Simulation summary

Calculations on AlBiFe2O6 [R3] (+3% uniaxial strain along [0001]) with RPBE yield a largest spin moment on one atom of 3.655 μB.
Calculations on ScCdGe [P6₃mc] with DFT (r2SCAN) yield a calculated band gap of 0.0 eV.
Calculations on a 2D sheet of GeSb₂Se₂Te₂ (+1.2% biaxial strain in its plane) with DFT (PBE) yield an energy relative to the unstrained cell of 2.114 meV/atom and a mean in-plane stress, positive in tension of 1.296 N/m.
With DFT-LDA, we obtain for HgMnS2 [R3m] (remark: not the ground state) a largest spin moment on one atom of 4.630 μB.
Calculations on RuNi₃Si₂ [P3̄m1] with PET-OMat-S (machine-learned potential) yield a volume of 11 Å³ per atom.
Experiment gives GaP (F-43m) a Poisson's ratio of 0.31 (single crystal), a Knoop hardness of 8.24 GPa, a longitudinal speed of sound of 6.32 km/s (298 K) and a transverse speed of sound of 3.75 km/s. Calculations on wurtzite gallium(III) phosphide with DFT-LDA yield an elastic constant C33 of 196.6 GPa, an elastic constant C44 of 42.29 GPa, a Poisson's ratio (Hill average) of 0.262, a Vickers hardness (empirical estimate) of 7.887 GPa, a longitudinal speed of sound in a polycrystal of 6.231 km/s and a transverse speed of sound in a polycrystal of 3.540 km/s.
Calculations on Al₃BN₄ [P3m1] with DFT (r2SCAN) yield a volume of 9 Å³ per atom.
With CHGNet 0.3.0 (machine-learned potential), we obtain for GeSiO₄ [Pmn2₁] (+1.5% shear strain between [001] and [100]) a lowest optical phonon at the zone centre (negative if imaginary) of 158.3 cm⁻¹.
With DFT (r2SCAN), we obtain for Sc₂TaNbO₈ [P2] (P2 order with 50% unlike pairs) a volume of 12 Å³ per atom.
Calculations on NbSiCSn [P3m1] with DFT (PBE) yield a density of states at the Fermi level of 0.993 states/eV per atom.
Measurements on unstrained PtO2 (α, P-3m1) find a highest zone-centre phonon of 560 cm⁻¹ (Eg, highest of Raman-active modes only, Raman scattering). With PET-MAD-S 1.6+D3(BJ) (machine-learned potential), we obtain for α-platinum(IV) oxide [P3̄m1] (+1.2% biaxial strain in the (0001) plane) (remark: without LO-TO splitting) a highest zone-center phonon frequency of 558 cm⁻¹.
Calculations on Ga4AsP3 [P-43m] with DFT (PBE) (remark: doubtful) yield a mean electronic relative permittivity of 11.49 and a long-wavelength refractive index (mean over directions) of 3.390.